Calculated properties

We ran r2SCAN on GeRhV (space group Pnma) and found that its max. atomic moment is 1.93 μB, its magnetization is 0.00 T, its magnitude of the spin polarisation P at the Fermi energy is 0.0 % and its energy gain of the FM state over the most stable alternative spin configuration is -103 meV per magnetic atom.
We ran r2SCAN on MnNi4Th (space group P-6m2) and found that its max. atomic moment is 3.40 μB, its magnetization is 0.61 T, its magnitude of the spin polarisation P at the Fermi energy is 46 % and its energy gain of the FM state over the most stable alternative spin configuration is 82.3 meV per magnetic atom.
We ran r2SCAN+U on F4KNi (space group R-3) and found that its max. atomic moment is 1.02 μB, its magnetization is 0.14 T and its energy gain of the FM state over the most stable alternative spin configuration is 4 meV per magnetic atom.
We ran r2SCAN+U on B3O6V (space group P2_1/m) (remark: the magnetic order is undecided) and found that its max. atomic moment is 1.59 μB, its magnetization is 0.20 T and its energy gain of the FM state over the most stable alternative spin configuration is 0.0 meV per magnetic atom.
We ran r2SCAN on O11Ra7Rh2 (space group I4/mmm) (remark: the magnetic order is undecided) and found that its max. atomic moment is 0.57 μB, its magnetization is 0.00 T, its magnitude of the spin polarisation P at the Fermi energy is 0.0 % and its energy gain of the FM state over the most stable alternative spin configuration is 0.0 meV per magnetic atom.
We ran r2SCAN+rVV10 on K2Ra2V3F12 (space group I4/mmm) and found that its max. atomic moment is 2.22 μB, its magnetization is 0.00 T and its energy gain of the FM state over the most stable alternative spin configuration is -44 meV per magnetic atom.
When UAu2Si (space group Cmcm) is calculated with r2SCAN, the max. atomic moment is 2.61 μB, the magnetization is 0.00 T, the magnitude of the spin polarisation P at the Fermi energy is 0.0 % and the energy gain of the FM state over the most stable alternative spin configuration is -23 meV per magnetic atom.
We ran r2SCAN on CePtSn (space group Pnma) and found that its max. atomic moment is 0.94 μB, its magnetization is 0.00 T, its magnitude of the spin polarisation P at the Fermi energy is 0.0 % and its energy gain of the FM state over the most stable alternative spin configuration is -3 meV per magnetic atom. Experiment gives CePtSn (Pnma) an ordered moment of 0.84 μB (single crystal, for Ce, 2 K, neutron diffraction).
When MnNi2O6Re (space group R3) is calculated with r2SCAN, the max. atomic moment is 2.87 μB, the magnetization is 0.23 T and the energy gain of the FM state over the most stable alternative spin configuration is -115 meV per magnetic atom.
When As2Fe3GeMn3 (space group P-62m) is calculated with r2SCAN, the max. atomic moment is 3.78 μB, the magnetization is 0.00 T, the magnitude of the spin polarisation P at the Fermi energy is 0.0 % and the energy gain of the FM state over the most stable alternative spin configuration is -16 meV per magnetic atom.
We ran r2SCAN on F6HfV (space group R-3) and found that its max. atomic moment is 2.26 μB, its magnetization is 0.00 T and its energy gain of the FM state over the most stable alternative spin configuration is -2 meV per magnetic atom.
We ran r2SCAN on CuF4Zn (space group P2_1/c) and found that its max. atomic moment is 0.77 μB, its magnetization is 0.00 T and its energy gain of the FM state over the most stable alternative spin configuration is -1 meV per magnetic atom.